Simulation summary

Calculations on BiScO4 (Cmmm) with DFT-r2SCAN yield a formation energy of -2.1 eV atom⁻¹.
Calculations on Pd2O3 (Cmmm) with DFT-r2SCAN yield a formation energy of -0.4 eV atom⁻¹.
With DFT-r2SCAN, we obtain for Ac2HfS5 (Pnma) a formation energy of -2.3 eV atom⁻¹.
With r²SCAN+rVV10, we obtain for Ba2Zn3Ga5 (P-4m2) a formation energy of -0.4 eV atom⁻¹.
Calculations on Sr2La2CoFeO8 (Amm2) with DFT-HSE06 yield a formation energy of -2.7 eV atom⁻¹.
Calculations on CuMg7Hg23BS32 (Cm) with HSEsol yield a formation energy of -0.5 eV atom⁻¹.
With DFT-r2SCAN, we obtain for Ba2PdHfO6 (Fm-3m) a formation energy of -2.6 eV atom⁻¹.
With DFT-r2SCAN, we obtain for Mg2WPt9 (P4/mmm) a formation energy of -0.5 eV atom⁻¹.
Calculations on ordered CuGa0.5Al0.5O2 (C2/m) with DFT-r2SCAN yield a formation energy of -1.9 eV atom⁻¹.
Calculations on Lu3GeSi4 (Imma) with DFT-r2SCAN yield a formation energy of -0.6 eV atom⁻¹.
Calculations on FeO (Immm) with r²SCAN+U yield a formation energy of -1.4 eV atom⁻¹. Measurements on FeO (Fm-3m) find a formation enthalpy of -272 kJ/mol (powder, tabulated thermochemical value).
With DFT-r2SCAN, we obtain for SrNb2O3 (I4/mmm) a formation energy of -2.4 eV atom⁻¹.
With DFT-r2SCAN, we obtain for Ni12GeSb3 (P4/mmm) a formation energy of -0.1 eV atom⁻¹.
Calculations on PtZnSi (F-43m) with DFT-r2SCAN yield a formation energy of -0.5 eV atom⁻¹.
Calculations on Cu5O5N (P-1) with r²SCAN+U+rVV10 yield a formation energy of -0.6 eV atom⁻¹.
Calculations on Sb3SeS3 (P-1) with r²SCAN+D4 yield a formation energy of -0.2 eV atom⁻¹.
Calculations on MgSc2Te4 (Pnma) with r²SCAN+rVV10 yield a formation energy of -1.3 eV atom⁻¹.
With DFT-r2SCAN, we obtain for IrIn31Sb32 (Cm) a formation energy of -0.2 eV atom⁻¹.
With DFT-r2SCAN, we obtain for CrB-type ZrCo a formation energy of -0.2 eV atom⁻¹. Experimentally, ZrCo (Pm-3m) has a formation enthalpy of -71.6 kJ/mol (298 K, direct synthesis calorimetry).
Calculations on MgBeS2 (I-42d) with DFT-r2SCAN yield a formation energy of -1.4 eV atom⁻¹.
With DFT-r2SCAN, we obtain for RuTaO5 (P21/c) a formation energy of -2.0 eV atom⁻¹.
With DFT-HSE06, we obtain for CaLaAlSiN4 (P21) a formation energy of -1.3 eV atom⁻¹.
Calculations on SrAg4Sb2 (R-3m) with DFT-PBEsol yield a formation energy of -0.3 eV atom⁻¹.
With DFT-r2SCAN, we obtain for Ta2Co3Si2 (R3m) a formation energy of -0.4 eV atom⁻¹.
Calculations on CsThPa2O3N3 (C2/m) with r²SCAN+rVV10 yield a formation energy of -2.7 eV atom⁻¹.
Calculations on La3Mo2N6 (I4/mmm) with DFT-r2SCAN yield a formation energy of -1.3 eV atom⁻¹.
With DFT-r2SCAN, we obtain for AlOF (Pnma) a formation energy of -3.5 eV atom⁻¹.
With r²SCAN+rVV10, we obtain for ThCo (R-3m) a formation energy of 0.0 eV atom⁻¹.
Calculations on GaNb4Se8 (F-43m) with DFT-r2SCAN yield a formation energy of -1.0 eV atom⁻¹.
Calculations on Na3VO4 (Pnma) with DFT-r2SCAN yield a formation energy of -2.4 eV atom⁻¹. As measured, Na3VO4 (phase not stated) has a formation enthalpy of -1763.5 kJ/mol, or -2.2847 eV/atom (298 K).
Calculations on LiZn2AlSe4 (I-42m) with DFT-r2SCAN yield a formation energy of -1.1 eV atom⁻¹.
Calculations on TlTa2S4 (P21/m) with DFT-r2SCAN yield a formation energy of -1.1 eV atom⁻¹.